DFT results

- brucite-type CoH2O2, under biaxial strain of +0.8% in the (0001) plane: optB88-vdW spin polarization near E_F -99.92 %, maximum site-projected spin moment 2.617 Bohr magnetons, E(ε) − E(0) 0.926 meV/atom, ⟨σ_∥⟩ (tension positive) 1.293 GPa
- iron rhodium nitride (Fe3RhN) [Pm-3m, no. 221]: DFT-LDA spin polarization near E_F 1.51 %, G_VRH 111.4 GPa, Young's modulus (Voigt–Reuss–Hill average) 283.5 GPa, elastic stiffness c11 359.1 GPa, elastic stiffness c12 131.5 GPa, elastic stiffness c44 109.9 GPa
- strontium ruthenium oxide (SrRuO3) [P4/mbm, no. 127]: DFT (PBE) (remark: doubtful) spin polarization near E_F -33.43 %
- intermetallic CeAlSn [I41md, no. 109], under biaxial strain of -1.6% in the (001) plane: DFT (PBEsol) spin polarization near E_F 81.08 %, maximum site-projected spin moment 0.751 Bohr magnetons, E(ε) − E(0) 4.261 meV/atom, ⟨σ_∥⟩ (tension positive) -1.802 GPa
- strontium titanium ruthenium oxide (Sr2TiRuO6) [P4/mmm, no. 123], P = 4 GPa: DFT (PBE) (remark: doubtful) spin polarization near E_F 21.38 %, maximum site-projected spin moment 0.363 Bohr magnetons
- intermetallic IrCo2 [C2/c, no. 15], -2.25% biaxial strain in (001), no Poisson relaxation: DFT (PBE) spin polarization near E_F 7.15 %, maximum site-projected spin moment 1.378 Bohr magnetons, ⟨σ_∥⟩ (tension positive) -13.55 GPa
- EuSnN2 [P3m1], +1.6% biaxial strain in the (0001) plane: DFT (PBE) (remark: doubtful) spin polarization near E_F 87.67 %
- MnGe [P213], -0.75% biaxial strain in the (001) plane: DFT (PBEsol) spin polarization near E_F 6.75 %, maximum site-projected spin moment 1.943 Bohr magnetons, E(ε) − E(0) 1.772 meV/atom, ⟨σ_∥⟩ (tension positive) -2.420 GPa [measured: MnGe (P213): ordered moment = 1.81 μB (for Mn, in a model of a helix of constant moment, at 1.8 K, by neutron diffraction, on a powder)]
- hexagonal FeInO3: DFT (PBE) spin polarization near E_F 33.37 %, maximum site-projected spin moment 3.750 Bohr magnetons
- Fe3PtSeTe3 [P3m1]: DFT (PBE) spin polarization near E_F -24.56 %, maximum site-projected spin moment 1.735 Bohr magnetons
- cobalt boride (Co4B3) [C2/c, no. 15], P = 7.5 GPa: DFT (PBEsol) spin polarization near E_F -15.86 %, maximum site-projected spin moment 0.199 Bohr magnetons
- potassium chromium platinum fluoride (K4CrPtF12) [R-3m, no. 166]: DFT (PBE) (remark: doubtful: the average over energy may be far from the value at the Fermi level itself, and can even change the other way) spin polarization near E_F 97.94 %
- La2AlRuO6 [R-3]: rSCAN spin polarization near E_F -99.81 %, maximum site-projected spin moment 0.743 Bohr magnetons
- NdFeAgSi3 [P-6m2]: DFT (PBE) spin polarization near E_F 71.36 %, maximum site-projected spin moment 3.070 Bohr magnetons
- barium cerium molybdenum oxide (Ba2CeMoO6) [P4/mmm, no. 123]: LAK (remark: doubtful) spin polarization near E_F 99.56 %, maximum site-projected spin moment 1.649 Bohr magnetons
- Fe3Co3Ni2 [Pmmm]: DFT (PBEsol) (remark: doubtful) spin polarization near E_F -58.43 %